* orthorhombic MgZnO₂ [Ima2, orthorhombic], ε_[010] = +1.5%, uniaxial: HSE06@PBE computed lowest direct bandgap 3.553 eV [experimental value: MgZnO2 (alloy, P63mc): band gap 4.5 eV (film)]
* monoclinic Ti₂MoPtSi₄ [Pm, monoclinic], (001) biaxial strain, ε = +1%: DFT (PBEsol) near-Fermi-level density of states (DOS, window half-width ≈ 0.2 eV) 0.718 states/eV per atom, ΔE vs. the undeformed cell 1.088 meV/atom, mean in-plane normal stress in the tension-positive convention 0.950 GPa
* orthorhombic InAlAsN [Pmm2, orthorhombic], (001) biaxial strain, ε = -0.75%: DFT (PBE) longest Al–X distance (X = first-shell neighbor) 1.901 angstrom, out-of-plane strain normal to (001) 0.770 %
* bcc iron [Im-3m, cubic]: DFT-LDA net magnetization 2.03 μ_B/atom [experimental value: saturation moment per atom 2.21 μB (total moment, spin plus orbital)]
* CuAu-ordered GaAlAs₂ [P-4m2, tetragonal], ε_[001] = +2%, uniaxial: DFT-LDA (remark: doubtful) ε_s 13.5
* tetragonal NaCuSnN₂ [P-4m2, tetragonal]: DFT (PBEsol) ρ_calc 5.010 g/cm^3, ⟨d_NN⟩ 2.240 angstrom, a 3.689 angstrom, lattice parameter c 5.683 angstrom, average of the 4 shortest interatomic distances from the Sn site 2.174 angstrom
* CoAg2Cu [Pmm2], +3% biaxial strain in the (001) plane: MS2 net magnetization 0.49 μ_B/atom
* trigonal ScAlN₂ [P3m1, trigonal], ε_[0001] = +1.5%, uniaxial: LAK computed bandgap 3.68 eV